First-principles data

## triclinic CuPtGe$_{24}$Si$_{32}$P$_6$ in P1, triclinic
DFT-HSE06 results
calculated band-gap energy: 0.30 eV

## tetragonal Co$_2$ScSi$_2$ in I4/mmm, tetragonal
DFT-r2SCAN results
Wulff shape elongation: 1
particle flatness (Wulff model): 1.344
percentage area of the main crystallographic form in the equilibrium habit: 32 %
mean specific surface energy of the Wulff polyhedron: 2.18 J/m²
formation energy of a 5 nm nanoparticle: -0.488 eV atom⁻¹
equilibrium crystal shape (ECS) sphericity Ψ: 0.94

## cubic Rh$_3$La$_4$ in I-43d, cubic, (100) surface
DFT-r2SCAN results
remark: perhaps lowered by a distortion
surface energy per unit area: 0.88 J/m²

## beta-NaFeO2-type magnesium tin nitride, $\mathrm{He_{i}}$
DFT-r2SCAN results
binding energy of an extra helium atom to the host lattice: -1.20 eV
volume change on inserting one He atom: 3.2 Å^3
net spin moment change of the simulation cell after inserting one helium atom: 0.00 μB

## Pd2Au5Zn in P4mm
DFT-r2SCAN results
density: 15.98 g/cc
cohesive energy of the solid: 3.52 eV atom⁻¹
D(E$_F$): 0.28 per eV per atom

## triclinic RuBi$_2$Ba$_3$O$_9$ in P-1, triclinic
DFT-HSE06 results
calculated band-gap energy: 1.28 eV

## tetragonal CdPd$_5$Se in P4/mmm, tetragonal
DFT-r2SCAN results
density: 10.46 g/cc
energy above the convex hull of competing phases: -30 meV/atom
cohesive energy of the solid: 3.76 eV atom⁻¹
D(E$_F$): 0.34 per eV per atom

## monoclinic zirconium dioxide, $\mathrm{Te_{Zr}}$
the study of a defect in HSE06 (with r2SCAN's lattice and size correction) results
donor level below the CBM (HSE06): 3.23 eV
HSE06 energy separation between the deepest defect level and the nearest band edge: 2.03 eV

## cubic Sc$_3$YO$_6$ in Ia-3, cubic
r2SCAN+rVV10 results
enthalpy of formation: -3.88 eV atom⁻¹

## tetragonal Al$_2$AgNaSe$_4$ in I-4, tetragonal
DFT-r2SCAN results
enthalpy of formation: -0.98 eV atom⁻¹

## tetragonal BeZnTe$_2$ in I-42d, tetragonal
DD-r2SCANH with spin-orbit coupling results
calculated band-gap energy: 2.74 eV

## tetragonal TbPd5Ge in No. 123
DFT-r2SCAN results
density: 10.80 g/cc
energy above the convex hull of competing phases: -22 meV/atom
D(E$_F$): 0.14 per eV per atom

## TiFeB3 in Cmcm, (010) surface
RPBE results
DFT-RPBE adsorption energy E$_{ads}$ of O: -0.16 eV

## monoclinic YTaAs$_2$O$_{12}$Se in Cc, monoclinic
DFT-r2SCAN results
elastic shear modulus: 23 GPa
elastic modulus (E): 59 GPa

## monoclinic AlF$_3$ (aluminium fluoride) in C2/m, monoclinic
DFT-r2SCAN results
enthalpy of formation: -3.75 eV atom⁻¹
lab value: AlF3 (R-3c): formation enthalpy = -1510 kJ/mol (298 K, Kubaschewski thermochemical tables)

## monoclinic Al$_3$Ho$_2$Si$_2$ in C2/m, monoclinic
DFT-r2SCAN results
remark: 4f levels left out
calculated band-gap energy: 0.00 eV
lab value: band gap = 0 eV (metallic, no gap)

## monoclinic MgCrO$_4$ (magnesium chromate) in C2/m, monoclinic
DFT-r2SCAN results
enthalpy of formation: -2.28 eV atom⁻¹
lab value: MgCrO4 (phase not stated): formation enthalpy = -1342.8 kJ/mol (298 K)

## tetragonal Ga$_4$Co$_3$Fe in P4/mmm, tetragonal
DFT-r2SCAN results
incompressibility: 159 GPa

## tetragonal Mo$_4$Ta in I4/m, tetragonal
DFT-r2SCAN results
incompressibility: 261 GPa

## PbPo in Fm-3m
r2SCAN+rVV10 results
density: 9.51 g/cc
energy above the convex hull of competing phases: -144 meV/atom
cohesive energy of the solid: 3.10 eV atom⁻¹
lab value: density = 9.6 g/cm³ (halite)

## orthorhombic La$_4$BaO$_6$ in Cmcm, orthorhombic
DFT-r2SCAN results
calculated band-gap energy: 0.00 eV

## TiNiSb in F-43m
r2SCAN+rVV10 results
maximum local magnetic moment: 0.41 μB
spontaneous magnetization: 0.00 T
unsigned degree of spin polarisation at E$_F$: 0.00 %
energy gain of the FM state over the most stable alternative spin configuration: -7 meV per magnetic atom

## monoclinic Sc$_6$Se$_2$S$_3$ in C2/m, monoclinic
r2SCAN+rVV10 results
Wulff shape elongation: 1.01
particle flatness (Wulff model): 1
mean specific surface energy of the Wulff polyhedron: 0.792 J/m²
formation energy of a 5 nm nanoparticle: -1.687 eV atom⁻¹

## hydrohalite (NaCl·2H$_2$O), (100) surface
r2SCAN+rVV10 results
remark: about 0.6 eV more on a face of like energy
semilocal EA: 1.22 eV
semi-local DFT ionization potential (IP): 6.91 eV